Simulation summary

Crystal & Space group & System & Functional & Remark & Result & measured \\
\hline
CsRbTl2Bi4O8 & C2 & - & DFT-LDA & doubtful: it relaxed to a cell whose proportions differ from the given one's by over 8% & volume 21 Å³/atom & - \\
TiPdGe (10-10) surface & P-62m, hexagonal & 15.1 Å film & DFT (PBEsol) & - & work function 4.5 eV & - \\
Ga5AlN6 & Cm, monoclinic & neutral Ga vacancy defect (VGa) (site 1 of 5), 24-atom cell, from the pure elements & PET-OMat-S (machine-learned potential) & - & formation energy 7.1 eV & - \\
AgAlSSe & Cc, monoclinic & - & PET-OMAD-S+D3(BJ) (machine-learned potential) & - & lowest optical phonon at the zone centre (negative if imaginary) 19.12 cm⁻¹ & - \\
CoAl & P213, cubic & - & DFT (PBE) & - & lattice constant a 4.591 Å & - \\
MgZn3O4 (11-20) surface & R3m, rhombohedral & 8.1 Å film & DFT (PBE) & - & electron affinity 4.1 eV & - \\
B27 TiSi & - & - & DFT (PBEsol) & - & volume 14 Å³/atom & - \\
Co2PtCu & Pmmm, orthorhombic & - & EAM (force field) & - & bulk modulus 176 GPa & - \\
SnGe2Si7 & P1, triclinic & - & DFT (r2SCAN) & - & lattice constant a 3.952 Å; lattice constant b 5.598 Å; lattice constant c 10.46 Å; density 3.496 g/cm³; mean distance to the nearest neighbour 2.381 Å; mean distance from Sn to its 4 nearest neighbours 2.560 Å & - \\
AuSbTe2 & R3m, rhombohedral & - & RPBE & - & density of states within about 0.2 eV of the Fermi level 0.602 states/eV per atom; mean Fermi velocity 7.889 10⁵ m/s & - \\
CrCl3 & P3212, trigonal & isolated sheet, 1 layer & rev-vdW-DF2 & - & net magnetic moment 0.8 μB/atom & - \\
BeZn3S3Te & R3m, rhombohedral & - & hybrid DFT (HSE06) & - & computed band gap 1.4 eV & - \\
In4AlP5 & R3m, rhombohedral & - & rVV10 & doubtful: it includes the strain energy of another functional's geometry & formation energy -0.3 eV/atom & - \\
Li2Ga2SiGe & P-4m2 & - & DFT-LDA & - & density of states within about 0.4 eV of the Fermi level 0.060 states/eV per atom & - \\
antiferrodistortive SrTiO3 & - & - & DFT (r2SCAN) & - & volume 12 Å³/atom & volume = 11.84 Å³/atom (diffraction) \\
BiF5 & I4/m, tetragonal & Hf on the Bi site (HfBi), 1 in 4 & PBE+D3(BJ) & - & lattice constant a 6.686 Å; lattice constant c 4.273 Å; mean distance from the doped site to its 6 nearest neighbours 2.039 Å; change in volume per atom 0.389 % & - \\
HfZrSnSe6 & P312, trigonal & isolated sheet, 1 layer & DFT (PBE) & doubtful: it includes the strain energy of another functional's geometry & formation energy -1.0 eV/atom & - \\
BaAg2O2 & I41/amd, tetragonal & neutral Ag interstitial (Ag_i), 30-atom cell, from the pure elements & DFT (PBEsol) & - & formation energy 2.3 eV & - \\
SnGeSb4Te8 & C2/m, monoclinic & isolated sheet, 1 layer & DFT-LDA & - & ionization energy 5.0 eV & - \\
NiZnSn2 (10-10) surface & P-3m1, trigonal & 10.8 Å film & DFT-LDA & doubtful: it includes the strain energy of another functional's geometry & surface energy 1.0 J/m2 & - \\
HfTi2N3 & Immm, orthorhombic & - & DFT (r2SCAN) & - & density of states within about 0.4 eV of the Fermi level 0.406 states/eV per atom & - \\
ZrAg & R-3m, rhombohedral & Hf on the Zr site (HfZr), 1 in 16 & DFT (r2SCAN) & - & substitution energy 0.1 eV & - \\
PdAuSn8 (010) surface & C222, orthorhombic & 11.5 Å film & PET-OMat-S (machine-learned potential) & - & surface energy 0.3 J/m2 & - \\
WIrO4 & Cmmm, orthorhombic & - & PET-OMat-S (machine-learned potential) & doubtful: it relaxed to a cell whose proportions differ from the given one's by over 8% & volume 12 Å³/atom & - \\
PbCdTe2 & R3m, rhombohedral & isolated sheet, 1 layer & vdW-DF-cx & - & computed band gap 1.1 eV & - \\
Hf2Pt2SeS7 & - & isolated sheet & DFT (PBEsol) & - & formation energy -1.0 eV/atom & - \\
TiB & Pnma & - & DFT (PBEsol) & - & formation energy -0.9 eV/atom & formation enthalpy = -160 kJ/mol (298 K) \\
W2MoS6O3 & Cmmm, orthorhombic & - & PET-OMAD-S (machine-learned potential) & doubtful: the cell and its end members may not have kept one structure & energy of mixing from W2MoO9 and W2MoS9 in the Cmmm structure -2.883 meV/atom & - \\
YSc4In2N7 & Cm, monoclinic & neutral Sc vacancy defect (VSc) (site 4 of 4), 28-atom cell & DFT (PBEsol) & - & net spin moment of the cell 1.029 μB; largest spin moment on one atom 0.188 μB & - \\
MoPt2-type VNi2 (110) surface & - & 10.2 Å film & DFT (PBE) & doubtful: it includes the strain energy of another functional's geometry & surface energy 2.2 J/m2 & - \\
PtCoCu4Ni2 & P4/mmm & - & PET-OMat-S (machine-learned potential) & - & energy of mixing from PtCoNi6 and PtCoCu6 in the P4/mmm structure 37.22 meV/atom & - \\
Hf5C2N3 & C2/m, monoclinic & B on the C site (BC), 1 in 6 & DFT (PBEsol) & - & density of states within about 0.4 eV of the Fermi level 0.229 states/eV per atom & - \\